Simulation summary

r2SCAN+rVV10 run on CsLiAu2Te2 in Cccm finished: volume = 31.2 Å³/atom
r2SCAN+rVV10 run on CsLiBeTe2 in Cmme finished: formation energy = -0.99 eV/atom
r2SCAN run on half-Heusler LiCdP finished: volume = 18.8 Å³/atom
HSE06 run on SrCaCu4S4 in P-3m1 finished: calculated band gap = 2.31 eV
r2SCAN+rVV10 run on Tl2SeBr6 in I4/m finished: volume = 30.3 Å³/atom
r2SCAN run on CaNiRh in P4122 finished: formation energy = -0.34 eV/atom
r2SCAN run on Cu3Ga4AlO12 in Cm finished: largest atomic moment = 1.04 μB, magnetisation = 0.00 T, lead of parallel spins over the best other order = -12 meV per magnetic atom
r2SCAN+rVV10 run on Cr5O12Cl3 in R3 finished: density = 2.77 g/cm³, energy above competing phases = 160 meV/atom, cohesive energy = 4.40 eV/atom
r2SCAN+rVV10 run on Sc2InCl2F5 in Amm2 finished: magnetic moment = 0.00 μB/atom
r2SCAN run on KAsO3 in Pbcn finished: volume = 16.0 Å³/atom [measured: volume = 15.79 Å³/atom (100 K, diffraction)]
r2SCAN run on Ca2Ir2Si in C2/c finished: density = 8.11 g/cm³, energy above competing phases = -87 meV/atom, cohesive energy = 5.42 eV/atom, states at Fermi level = 0.23 per eV per atom
r2SCAN run on CeFe2GeC in Cmcm finished: calculated band gap = 0.00 eV